DFT results

We ran DFT (PBEsol) on Al$_{3}$In$_{4}$P$_{6}$Sb (space group Cm) (strained +3% in shear between [001] and [010]) and found that its calculated lowest direct bandgap is 0.965 eV.
In the lab, unstrained MnBa2TeO6 (Fm-3m) shows a volume of 13.82 Å³/atom (2 K, diffraction). We ran PBE0 on MnBa$_{2}$TeO$_{6}$ (space group Fm$\bar{3}$m) ((001) biaxial strain, ε = -1.5%) (remark: not the ground state) and found that its V/N is 14 A^3/atom.
When Al$_{5}$Co$_{4}$Ru (space group P4/mmm) is calculated with SOGGA, the ΔE$_{f}$ is -0.6 eV/atom.
We ran rSCAN on ZrW2N3 (space group Cm) and found that its electronic density of states near the Fermi level (within about 0.2 eV) is 0.312 states/eV per atom.
When Mg2HgZn3Te6 (space group P3m1) is calculated with HSE06 hybrid DFT, the calculated E$_{g}$ is 1.4 eV.
When Ga$_{3}$RhY$_{2}$ (space group Cm) is calculated with DFT-LDA, the calculated E$_{g}$ is 0.0 eV.
We ran HSE06 hybrid DFT on ZrCuGe (space group I4/mmm) (lattice fixed to that of CuTiGe) and found that its calculated E$_{g}$ is 0.0 eV.
When Cr3Si-type Nb$_{3}$Si ((001) biaxial strain, ε = +1%) is calculated with PBEsol+DMFT, the largest persistent d-electron local moment in the paramagnet is 0.162 μ_B, the max. instantaneous d moment is 1.730 μ_B and the m*/m$_{band}$ is 1.115.
When SnRh$_{2}$Cr (space group I4/mmm) (+2% [110] uniaxial strain, lateral dimensions fixed) is calculated with HSE03, the magnetic moment per atom is 0.0 μB per atom.
We ran MACE-MPA-0 (machine-learned potential) on MoNbHf$_{4}$C$_{6}$ (space group C2/m) (remark: doubtful: the cell and its end members may not have kept one structure) and found that its mixing energy relative to Hf$_{2}$NbC$_{3}$ and Hf$_{2}$MoC$_{3}$ in the P$\bar{3}$m1 structure is -5.573 meV atom⁻¹.
We ran rev-vdW-DF2 on CsKNaLiTe2 (space group Pmm2) and found that its V/N is 36 A^3/atom.
In experiments on unstrained Fe0.5Ni0.5 (alloy, Fm-3m), the ordered moment is 2.54 μB (single crystal, for Fe, 300 K, disordered, neutron scattering). We ran HSE06 hybrid DFT on tetrataenite (FeNi) ([100] axis strained uniaxially by -1.5%) and found that its electronic density of states near the Fermi level (within about 0.2 eV) is 0.272 states/eV per atom, its degree of spin polarisation around E$_{F}$ is -23.38 %, its largest single-site spin moment (m$_{max}$) is 3.413 μ_B, its strain energy E$_{s}$ is 2.388 meV atom⁻¹ and its uniaxial stress (tension positive) is -4.381 GPa.
We ran HSE06+D3(BJ) on LuBrI2 (space group P21/m) (+1.5% biaxial strain in the (010) plane) and found that its lowest optical phonon frequency at Γ (imaginary shown as negative) is 35.06 cm⁻¹.
We ran PET-OMat-S (machine-learned potential) on Ti6NiAs2 (space group P-62m) and found that its V/N is 16 A^3/atom.
We ran rSCAN on Sc$_{2}$SbBi (space group P6$_{3}$/mmc) ((0001) biaxial strain, ε = +0.5%) and found that its electronic density of states near the Fermi level (within about 0.2 eV) is 0.189 states/eV per atom.
When Ba$_{2}$CoI$_{6}$ (space group C2/m) is calculated with DFT-LDA, the magnetic moment per atom is 0.3 μB per atom.
We ran HSE06 hybrid DFT on B19 PtV ([010] axis strained uniaxially by +1.6%) (remark: without LO-TO splitting) and found that its highest phonon wavenumber at q = 0 (without LO–TO splitting) is 236 cm⁻¹.
When PbSn4Te5 (space group R-3m) is calculated with vdW-DF2, the ΔE$_{f}$ is -0.3 eV/atom.
When SnSiO4 (space group Cmmm) (at 10 GPa) is calculated with r2SCAN meta-GGA, the d$_{max}$ from O to its first coordination shell is 2.257 Å and the volumetric change is -3.504 %.
We ran r2SCAN meta-GGA on Nb2RuNiSn2 (space group I-42d) and found that its lattice constant a is 6.085 Å, its c-axis length is 12.13 Å, its ρ is 8.619 g cm⁻³ and its average nearest-neighbor distance is 2.605 Å.
We ran DFT (PBEsol) on Ni$_{4}$PdCu$_{3}$ (space group R$\bar{3}$m) and found that its Poisson's ratio ν$_{H}$ in the Hill approximation is 0.325, its speed of sound (longitudinal, polycrystalline) is 5.597 km/s, its shear sound speed (polycrystalline) is 2.848 km/s and its Debye temperature from elastic constants is 423.5 K.
We ran PET-OMat-S (machine-learned potential) on CuAuPd$_{2}$ (space group P4/mmm) and found that its lowest optical phonon frequency at Γ (imaginary shown as negative) is 105.3 cm⁻¹.
Experimentally, NiS (R3m) has a highest zone-centre phonon of 370 cm⁻¹ (Raman). We ran PET-OMAD-S (machine-learned potential) on alpha-nickel monosulfide (remark: without LO-TO splitting) and found that its highest phonon wavenumber at q = 0 (without LO–TO splitting) is 285 cm⁻¹.
When Al$_{2}$MgZn$_{2}$ (space group I4/mmm) is calculated with r2SCAN+SOC, the V/N is 18 A^3/atom.
We ran r2SCAN meta-GGA on GaZn$_{2}$AgTe$_{4}$ (space group I$\bar{4}$2m) and found that its hole effective mass m$_{h}$* harmonically averaged over directions is 0.245 mₑ.
We ran DFT (PBEsol) on Ag$_{2}$SrSiS$_{4}$ (space group I222) and found that its lowest optical phonon frequency at Γ (imaginary shown as negative) is 51.70 cm⁻¹.
We ran DFT (PBEsol) on CdAuCs$_{2}$I (space group P4/nmm) (at 2 gigapascals) and found that its electronic density of states near the Fermi level (within about 0.2 eV) is 0.256 states/eV per atom.
We ran r2SCAN meta-GGA on LuAs2O4Cl (space group P4/mmm) and found that its calculated lowest direct bandgap is 1.738 eV.
We ran rVV10 on ZrTi2SSe5 (space group Cm) and found that its calculated E$_{g}$ is 0.0 eV.
When AuTaTiC (space group R3m) is calculated with TM, the ΔE$_{f}$ is -0.6 eV/atom.
We ran MS0 on ScGaO3 (space group R-3c) and found that its V/N is 10 A^3/atom.
We ran r2SCAN meta-GGA on LiAuF$_{6}$ (space group R$\bar{3}$) (remark: without LO-TO splitting) and found that its highest phonon wavenumber at q = 0 (without LO–TO splitting) is 627 cm⁻¹.